{"formula": "MoPoTe", "sg": "No. 62", "xc": "r2SCAN", "net magnetic moment [μB per atom]": 0.00}
{"formula": "Li₃PdH₃", "sg": "No. 123", "xc": "PBEsol", "resistivity at 300 K [μΩ cm]": 17.5}
{"formula": "Ba2Rh3Ir", "sg": "R-3m", "xc": "r²SCAN+rVV10", "density [g/cm³]": 10.75, "cohesive energy [eV/atom]": 5.07, "states at Fermi level [per eV per atom]": 0.818}
{"formula": "BaRuBH", "sg": "No. 129", "xc": "r2SCAN", "net magnetic moment [μB per atom]": 0.00}
{"formula": "KGeTe", "sg": "Cmcm", "xc": "PBEsol", "net magnetic moment [μB per atom]": 0.00}
{"formula": "Zr₂Pb₂AsS₂", "sg": "No. 164", "xc": "r²SCAN+rVV10", "net magnetic moment [μB per atom]": 0.00}
{"formula": "YPt₃H₃", "sg": "No. 194", "xc": "HSE06, intrinsic part, bands filled at 300 K", "spin Hall conductivity in HSE06 [ħ/e S/cm]": 345, "spin Hall conductivity in HSE06 with the spin along its own flow [ħ/e S/cm]": 159}
{"formula": "Pd₂HgPb₂Bi", "sg": "No. 42", "xc": "isotropic Eliashberg theory in PBEsol", "superconducting temperature by isotropic Eliashberg theory [K]": 0.5}
{"formula": "NdVO₄", "sg": "No. 141", "xc": "HSE06", "remark": "4f levels left out", "theoretical band gap [eV]": 4.52, "lab value": "band gap 3.72 eV (optical absorption)"}
{"formula": "Na₆SeI", "sg": "No. 38", "xc": "r²SCAN+rVV10", "density [g/cm³]": 2.15, "energy above competing phases [meV/atom]": 118, "cohesive energy [eV/atom]": 2.09, "states at Fermi level [per eV per atom]": 0.26}
{"formula": "RbHClF", "sg": "No. 26", "xc": "r2SCAN", "formation energy [eV per atom]": -1.93}
{"formula": "BaInSn₂", "sg": "No. 123", "xc": "r2SCAN", "share of sunlight that a flat surface absorbs [%]": 24, "plasmonic quality −ε1/ε2 at 532 nm": 1.06, "reflectance at 532 nm [%]": 73, "transmittance of daylight through a film 10 nm thick [%]": 23, "contrast of the reflectance between polarisations at 532 nm [points]": 10}
{"formula": "Li₂MgSbH", "sg": "No. 160", "xc": "r2SCAN", "net magnetic moment [μB per atom]": 0.00}
{"formula": "MgCd2TeO6", "sg": "P21/c", "xc": "G₀W₀@r²SCAN (with r²SCAN's spin-orbit coupling added)", "theoretical least direct gap by G0W0 with spin-orbit coupling [eV]": 3.85, "theoretical excess of the least direct gap over the band gap by G0W0 with spin-orbit coupling [eV]": 0.00}
{"formula": "NaPbF₃", "sg": "No. 161", "xc": "PBEsol", "formation energy [eV per atom]": -2.46}
{"formula": "ScHf₃C₄", "sg": "No. 221", "xc": "anisotropic Eliashberg theory in PBEsol", "superconducting temperature by anisotropic Eliashberg theory [K]": 0.0}
{"formula": "Ir₃Se₈", "sg": "No. 148", "xc": "r²SCAN, from the optical spectrum", "plasma energy of the free electrons [eV]": 2.18}
{"formula": "La3Sb", "sg": "Pm-3n", "xc": "r²SCAN+rVV10", "theoretical band gap [eV]": 0.00}
{"formula": "Sr₄O₃(O₂)", "sg": "No. 166", "xc": "r2SCAN", "net magnetic moment [μB per atom]": 0.00}
{"formula": "Na₅CuOTe₂", "sg": "No. 99", "xc": "HSE06", "theoretical least direct gap [eV]": 2.27}
{"formula": "ThAg2", "sg": "P6/mmm", "xc": "r2SCAN", "resistivity at 300 K of a square wire 8 nm wide in r2SCAN [μΩ cm]": 27.8}
{"formula": "CaInBr3", "sg": "Cmcm", "xc": "r²SCAN+rVV10", "density [g/cm³]": 4.13, "energy above competing phases [meV/atom]": -3, "cohesive energy [eV/atom]": 3.54}
{"formula": "Cu₅Al", "sg": "No. 12", "xc": "r2SCAN", "volume [Å³ per atom]": 11.9}
{"formula": "HfNF", "sg": "No. 59", "xc": "r²SCAN+D4", "volume [Å³ per atom]": 13.1}
{"formula": "gamma-Mg₂GeO₄", "xc": "DD-r²SCANH with spin-orbit coupling", "theoretical band gap [eV]": 7.05, "lab value": "Mg2GeO4 (spinel, Fd-3m): optical gap 5.1 eV (film, spectroscopic ellipsometry)"}
{"formula": "NaBO₂", "sg": "No. 167", "xc": "HSE06", "theoretical least direct gap [eV]": 4.86}
{"formula": "YGaH₂", "sg": "No. 63", "xc": "r2SCAN", "theoretical band gap [eV]": 0.00}
{"formula": "Sr₂SnSe₃S", "sg": "No. 40", "xc": "r²SCAN, static, by perturbation theory", "powder's static d [pm/V]": 16.51, "static d for like polarisations in the best direction [pm/V]": 24.93}
{"formula": "NaLaS₂", "sg": "No. 166", "xc": "r2SCAN", "electronic permittivity": 4.75, "lowest optical vibration [cm⁻¹]": 111, "highest vibration at Γ, with the longitudinal shift [cm⁻¹]": 303, "frequency of Na in step with its own copies [cm⁻¹]": 139}
{"formula": "Rb₃Na₅Ti₄O₁₂", "sg": "No. 3", "xc": "r²SCAN+rVV10", "net magnetic moment [μB per atom]": 0.00}
{"formula": "Ca₂AlSiI", "sg": "No. 160", "xc": "r²SCAN+rVV10", "formation energy [eV per atom]": -0.88}
{"formula": "LiNpO₄", "sg": "No. 166", "xc": "r²SCAN, of the electrons alone", "refractive index": 2.847, "birefringence": 1.110}